Calculated properties

Mo3Mg (space group Pm-3n)
functional: r2SCAN+rVV10
formation energy from the elements: 0.28 eV/atom

RuGe4 (space group P3121)
functional: optB88-vdW
remark: doubtful: the average over energy may be far from the value at the Fermi level itself, and can even change the other way
electronic density of states near the Fermi level (within about 0.4 eV): 0.432 states/eV per atom

monoclinic CoAgCu2 (space group No. 10)
functional: PBEsol+SOC
electronic density of states near the Fermi level (within about 0.2 eV): 0.811 states/eV per atom
maximum site-projected spin moment: 1.463 μ_B
magnitude of the largest atomic orbital magnetic moment: 0.111 μ_B

rhombohedral Pt3Mn4 (space group No. 146)
functional: PET-OMat-S (machine-learned potential)
remark: not the ground state
formation energy from the elements: -0.20 eV/atom

Be5Fe (space group F-43m), spins alternating (111) planes
functional: PBEsol
ρ: 3.454 g/cc
average nearest-neighbor distance: 2.149 angstrom
expt.: Be5Fe (phase not stated): density 3.289 g/cm³ (X-ray density)

cubic CaB6 (space group No. 221)
functional: r2SCAN
volume per atom: 10.1 Å³ per atom
expt.: volume 10.17 Å³/atom (diffraction)

trigonal Mg5ZnSe3Te3 (space group No. 156), (11-20) in-plane biaxial strain of +1.5%
functional: HLE17
harmonic mean of the directional hole effective masses: 0.604 m₀

Zr4N2O5 (space group I4cm), -1% biaxial strain in the (110) plane
functional: r2SCAN
lowest optical phonon frequency at Γ (imaginary shown as negative): 133.8 cm-1
one-third of the trace of the high-frequency dielectric tensor: 5.975
mean long-wavelength refractive index: 2.444

orthorhombic Pt5TiGe3 (space group No. 38), with the lattice vectors of Pt5NiGe3
functional: r2SCAN
average nearest-neighbor distance: 2.505 angstrom
⟨d_NN⟩ (Ti site, 12-fold coordination): 2.704 angstrom

MgTiFe4 (space group F-43m), +0.5% uniaxial strain along [111]
functional: SevenNet-0 (machine-learned potential)
strain energy: 0.191 meV atom⁻¹
uniaxial stress σ (positive in tension): 0.948 GPa

enargite-type Cu3PSe4, +3% strain applied along the [100] axis
functional: mBEEF
calculated lowest direct bandgap: 0.456 eV
expt.: unstrained Cu3PSe4 (Pmn21): band gap 1.35 eV (optical band gap)

orthorhombic NbNiSi3 (space group No. 65), +1.6% strain applied along the [001] axis
functional: vdW-DF3-opt2
electronic density of states near the Fermi level (within about 0.2 eV): 0.496 states/eV per atom